Computed values

- V (space group Im-3m): EAM (force field) cell volume per atom 13.9 Å3/atom; vs expt.: volume 13.88 Å³/atom (diffraction)
- ordered Hf0.25Zr0.5Ti0.25S2 (space group C222): PBEsol cell volume per atom 21.9 Å3/atom
- Zn3SSe2 (space group P3m1): PBE cell volume per atom 22.4 Å3/atom
- chalcopyrite cadmium tin phosphide: PET-OMat-S (machine-learned potential) cell volume per atom 26.2 Å3/atom
- GeSb2Se4 (space group R3m): LDA cell volume per atom 24.4 Å3/atom
- Li2PtH4 (lithium platinum hydride) (space group I4/mmm): SevenNet-0 (machine-learned potential) (remark: doubtful: it relaxed to a cell whose proportions differ from the given one's by over 8%) cell volume per atom 10.7 Å3/atom
- ferric titanate (Fe2TiO5) (space group Cmcm): PBE (remark: not the ground state) cell volume per atom 11.8 Å3/atom; vs expt.: volume 11.32 Å³/atom (diffraction)
- TeSe (space group C2): PBE cell volume per atom 31.6 Å3/atom
- Bi2Se3 (space group Pnma): PBEsol cell volume per atom 27.4 Å3/atom; vs expt.: volume 28.11 Å³/atom (diffraction)
- YSc2InN4 (space group Pmm2): PET-OMat-S (machine-learned potential) cell volume per atom 12.7 Å3/atom
- TiPtNiAl3 (space group Amm2): EAM (force field) (remark: doubtful: it relaxed to a cell whose proportions differ from the given one's by over 8%) cell volume per atom 15.2 Å3/atom
- ordered TaW0.5Mo0.5Al6 (space group Pmmm): MACE-MPA-0 (machine-learned potential) cell volume per atom 14.9 Å3/atom
- LuTiB4 (lutetium titanium boride) (space group Immm): PBEsol cell volume per atom 9.6 Å3/atom
- zinc-blende aluminum arsenide: GFN1-xTB (tight binding) cell volume per atom 21.7 Å3/atom; vs expt.: volume 22.67 Å³/atom (diffraction)
- marcasite-type ruthenium diantimonide: r²SCAN cell volume per atom 21.5 Å3/atom; vs expt.: volume 21.05 Å³/atom (diffraction)
- HfGeO4 (space group Cmmm): MACE-MPA-0+D3(BJ) (machine-learned potential) cell volume per atom 11.0 Å3/atom; vs expt.: HfGeO4 (I41/a): volume 10.34 Å³/atom (diffraction)
- AlInGa4P3As3 (space group P1): r²SCAN cell volume per atom 22.4 Å3/atom
- LiAg2In2 (space group R-3m): PET-MAD-S 1.6 (machine-learned potential) cell volume per atom 19.3 Å3/atom
- indium antimonide-I: PW91 cell volume per atom 36.0 Å3/atom; vs expt.: volume 33.85 Å³/atom (diffraction)
- RuO2 (space group Pa-3): PET-OMAD-S (machine-learned potential) cell volume per atom 9.3 Å3/atom; vs expt.: RuO2 (P42/mnm): volume 10.45 Å³/atom (diffraction)
- SiCO4 (space group C222_1): MACE-MPA-0 (machine-learned potential) cell volume per atom 10.6 Å3/atom
- magnesium tin nitride (MgSnN2) (space group P3m1): PBEsol cell volume per atom 14.0 Å3/atom
- ordered GaP0.2As0.8 (space group R3m): PET-OMat-S (machine-learned potential) cell volume per atom 23.2 Å3/atom
- FeB-type HfSi (space group Pnma): PBEsol cell volume per atom 16.7 Å3/atom; vs expt.: volume 16.97 Å³/atom (diffraction)
- Ga3AlS6 (space group Cm): PET-OMat-S+D3(BJ) (machine-learned potential) cell volume per atom 18.9 Å3/atom
- ordered In0.6Al0.4P0.6As0.4 (space group Cm): PBEsol cell volume per atom 24.7 Å3/atom
- SrNi2Ge2 (space group I4/mmm): PET-MAD-S 1.6 (machine-learned potential) cell volume per atom 17.8 Å3/atom
- Na-Y-Bi compound NaYBi (space group I4/mmm): MACE-MPA-0 (machine-learned potential) cell volume per atom 28.9 Å3/atom
- Sr-Ca-Pd-In compound SrCaPd2In (space group Cc): r²SCAN cell volume per atom 24.4 Å3/atom
- body-centered cubic gold: AM05 cell volume per atom 16.9 Å3/atom; vs expt.: Au (Fm-3m): volume 16.88 Å³/atom (293 K, diffraction)
- RbZnCl3 (rubidium zinc chloride) (space group P6_3/mmc): MACE-MPA-0+D3(BJ) (machine-learned potential) cell volume per atom 25.6 Å3/atom
- NbHf3O8 (space group C222): PBEsol cell volume per atom 13.6 Å3/atom